Simulation summary

## celestine (SrSO<sub>4</sub>) in Pnma, no. 62
r2SCAN+rVV10 results
net magnetic moment μ: 0.00 Bohr magnetons per atom

## trigonal SrGaGeH in P3m1, no. 156
GGA-PBE results
mass density: 4.88 g/cm³
energy above the lowest-energy combination of other phases: -36 meV per atom
cohesive energy of the solid: 3.04 eV/atom

## rhombohedral Y<sub>2</sub>BiI in R-3m, no. 166
r²SCAN results
volume: 32.0 Å3/atom

## TlI3 in C2/m
HSE results
computed smallest direct band-gap energy E<sub>g</sub>,dir: 1.71 eV

## rhombohedral Pd<sub>3</sub>TlPbS<sub>2</sub> in R-3m, no. 166
r2SCAN, from the Fermi surface results
average plasma frequency ω<sub>p</sub>: 2.64 eV

## chalcopyrite CuGaTe<sub>2</sub> in I-42d, no. 122
DD-r2SCANH with spin-orbit coupling results
computed E<sub>gap</sub>: 0.99 eV
experiment: band gap = 1.24 eV (at about 300 K)

## tetragonal NaYCu<sub>2</sub>O<sub>4</sub> in P4/mmm, no. 123
HSE results
computed smallest direct band-gap energy E<sub>g</sub>,dir: 3.19 eV
mass density: 5.37 g/cm³

## delafossite AgInO<sub>2</sub>
r2SCAN+rVV10 with independent particles and HSE06's gap, at long wavelengths results
long-wavelength birefringence in the independent-particle approximation: 0.085
index of refraction n(λ → ∞) at the independent-particle level: 2.16

## rhombohedral Li<sub>4</sub>CdN<sub>2</sub> in R3m, no. 160
r2SCAN+rVV10 with independent particles and r2SCAN+rVV10's gap, at long wavelengths results
long-wavelength birefringence in the independent-particle approximation: 0.678
index of refraction n(λ → ∞) at the independent-particle level: 2.69

## rhombohedral Sc<sub>3</sub>Be<sub>2</sub>Si<sub>2</sub>As in R-3m, no. 166
linear response in PBEsol results
electron-phonon interaction constant λ: 0.25

## monoclinic MoSb<sub>2</sub>O<sub>6</sub> in Pc, no. 7
r²SCAN results
optical permittivity ε<sub>opt</sub>: 5.79

## cubic MgVPt in F-43m, no. 216
GGA-PBE results
net magnetic moment μ: 0.00 Bohr magnetons per atom

## monoclinic TbB<sub>3</sub>O<sub>6</sub> in C2/c, no. 15
r2SCAN+rVV10 results
remark: without LO-TO splitting
highest-frequency Γ mode without LO–TO splitting: 1466 1/cm

## tetragonal LuThRh<sub>8</sub>B<sub>8</sub> in P-4m2, no. 115
r²SCAN results
heat of formation: -0.62 eV/atom

## Cu6W5S10I6 in P1
r2SCAN+rVV10 results
heat of formation: -0.56 eV/atom

## tetragonal Ra<sub>2</sub>SnO<sub>4</sub> in I4/mmm, no. 139
an optimally tuned hybrid (PBE-based, with a spin-orbit correction) results
computed optimally tuned hybrid-functional separation between the lowest direct gap and the fundamental gap: 0.31 eV

## tetragonal V<sub>2</sub>Pd in P4/nmm, no. 129
r²SCAN results
highest magnetic moment on any atom: 1.00 μB
magnetisation μ<sub>0M</sub>: 0.00 T
Fermi-level spin polarization magnitude: 0.0 %
min(E<sub>non</sub>-FM) − E<sub>FM</sub>: -13 meV per magnetic atom

## tetragonal TaOsAl in P4/nmm, no. 129
r2SCAN, quasi-harmonic to first order results
mean linear thermal expansion coefficient at 300 K from r2SCAN: 6.3 ×10⁻⁶ K⁻¹
mean α<sub>L</sub> (r²SCAN, 300–1000 K): 6.7 ×10⁻⁶ K⁻¹
r2SCAN-calculated mean Grüneisen constant at 300 K: 1.79
constant-volume thermal pressure coefficient at 300 K from the r2SCAN functional: 4.45 MPa/K

## rhombohedral AgSH in R3m, no. 160
r2SCAN+rVV10 results
DOS effective mass of electrons m<sub>de</sub>: 0.21 m_0
electron effective mass in the lightest direction: 0.15 m_0
heaviest principal electron mass: 0.46 m_0
splitting between the lowest and next conduction bands at the conduction band minimum: 4.62 eV
hole density-of-states effective mass: 4.31 m_0
smallest principal effective mass of holes: 0.43 m_0

## rhombohedral Cr<sub>2</sub>S<sub>3</sub> in R-3c, no. 167
r2SCAN+rVV10 results
highest magnetic moment on any atom: 2.77 μB
magnetisation μ<sub>0M</sub>: 0.83 T
min(E<sub>non</sub>-FM) − E<sub>FM</sub>: 20.8 meV per magnetic atom
experiment: Cr2S3 (β, R-3): ordered moment = 1.72 μB (for Cr, 4.2 K, Cr I site)

## tetragonal SrIn<sub>2</sub>Ga<sub>2</sub> in I4/mmm, no. 139
r²SCAN results
volume: 24.7 Å3/atom

## monoclinic Na<sub>2</sub>BeCl<sub>4</sub> in Pc, no. 7
r²SCAN results
optical permittivity ε<sub>opt</sub>: 2.41
frequency of the lowest Γ-point optical mode: 47 1/cm
highest phonon frequency at Γ with the non-analytical term correction: 615 1/cm

## tetragonal KLi<sub>4</sub>Bi<sub>2</sub>I in P4/mmm, no. 123
HSE results
computed E<sub>gap</sub>: 0.36 eV

## tetragonal SrLa<sub>2</sub>S<sub>2</sub>F<sub>4</sub> in I4/mmm, no. 139
r²SCAN results
mass density: 5.15 g/cm³
energy above the lowest-energy combination of other phases: 1 meV per atom
cohesive energy of the solid: 5.84 eV/atom